Calculated properties

Within r2SCAN, RhPtGaAl (space group P4mm) is found to have an atomic volume of 14.0 A^3/atom. Within r2SCAN, Y5Sn2Ge2 (space group Cmce) is found to have an atomic volume of 26.6 A^3/atom. C10H20MnO12 (space group P-1) was studied in r²SCAN+U+rVV10, where its atomic volume equals 8.4 A^3/atom. As measured, C10H20MnO12 (P-1) has a volume of 8.99 Å³/atom (293 K, diffraction). Within r2SCAN, Sr2PdCuN (space group P4/mmm) is found to have an atomic volume of 20.7 A^3/atom. Cs2HgCd2Se4 (space group C2/m) was studied in r²SCAN+rVV10, where its atomic volume equals 31.3 A^3/atom. Within r2SCAN, SrCaAuSn (space group F-43m) is found to have an atomic volume of 28.2 A^3/atom. Ag2PbAuBr8 (space group P2/m) was studied in r²SCAN+rVV10, where its atomic volume equals 30.4 A^3/atom. Within r2SCAN, Mg2TaAl5 (space group I4/mmm) is found to have an atomic volume of 17.0 A^3/atom. Ti5Ru4Cu (space group P4/mmm) was studied in r2SCAN, where its atomic volume equals 14.4 A^3/atom. Within r2SCAN, YMg2Au4Sn (space group R-3m) is found to have an atomic volume of 20.3 A^3/atom. Within r²SCAN+rVV10, PtCrSe4 (space group C2/m) is found to have an atomic volume of 20.6 A^3/atom. Within r2SCAN, Y3Ag2Al7 (space group R-3m) is found to have an atomic volume of 19.4 A^3/atom. Within r²SCAN+U, Bi25FeO39 (space group R3) is found to have an atomic volume of 16.5 A^3/atom. Within r2SCAN, AcH2 (space group Fm-3m) is found to have an atomic volume of 17.3 A^3/atom. Y2Ni3PdGe4 (space group P-4m2) was studied in r2SCAN, where its atomic volume equals 16.3 A^3/atom. La2Rh5Sb2 (space group P4/mmm) was studied in r2SCAN, where its atomic volume equals 20.3 A^3/atom.